Formula & Space group & Case & Functional & Volume [Å³ per atom] & measured \\
\hline
CaC₂O₄F₂ & Fdd2, no. 43 & - & GGA-PBE & 15 & - \\
Tb₂Rh₃Si & R3̄m, no. 166 & - & r²SCAN & 17 & - \\
α-LiGaO2 & R-3m & - & r²SCAN & 9 & LiGaO2 (Pna21): volume 10.75 Å³/atom (diffraction) \\
MnGaAl & P4/mmm, no. 123 & - & r²SCAN & 15 & - \\
As2Se2S & P21 & - & HSE06+D3 & 26 & - \\
TiO2 & Fd-3m & no spin & r²SCAN+U & 12 & TiO2 (P42/mnm): volume 10.39 Å³/atom (diffraction) \\
BAsO3 & R3 & - & r²SCAN & 32 & - \\
Sr₂ScIrO₆ & P2₁/c, no. 14 & - & r²SCAN & 13 & - \\
Ba₃MnTc₂O₉ & R3m, no. 160 & - & r²SCAN+U & 14 & - \\
Fe₂O(AsO₄) & C2/c, no. 15 & - & PBE0 & 12 & - \\
RbLu₂OF₅ & I4̄m2, no. 119 & - & r²SCAN & 15 & - \\
Gd(NH₂)₃ & P6₃22, no. 182 & - & r²SCAN+rVV10 & 9 & - \\
MgFeF₆ & P1̄, no. 2 & - & r²SCAN+U & 12 & - \\
SrSeO4 & I41/a & - & GGA-PBE & 14 & SrSeO4 (P21/c): volume 14.52 Å³/atom (diffraction) \\
PH2F3 & P1 & - & r²SCAN+D4 & 11 & - \\
Lu₂MoO₆ & C2/c, no. 15 & - & r²SCAN & 12 & - \\
NbSiAs & P4/nmm & - & GGA-PBE & 16 & volume 16.04 Å³/atom (diffraction) \\
CsNaI2 & P4/nmm & - & HSE & 49 & - \\
CsSn₂I₅ & I4/mcm, no. 140 & - & r²SCAN+rVV10 & 41 & - \\
CoF2 & P-3m1 & - & r²SCAN+U & 13 & CoF2 (P42/mnm): volume 11.68 Å³/atom (293 K, diffraction) \\
HfOsSi & F4̄3m, no. 216 & - & DFT-LDA & 18 & - \\
zinc metavanadate & I4/mmm, no. 139 & - & r²SCAN+U & 27 & ZnV2O6 (C2): volume 11.07 Å³/atom (diffraction) \\
lanthanum trihydride & P6₃cm, no. 185 & - & r²SCAN & 12 & - \\
Na₃CrO₄(O₂)₂ & P2, no. 3 & - & GGA-PBE & 17 & - \\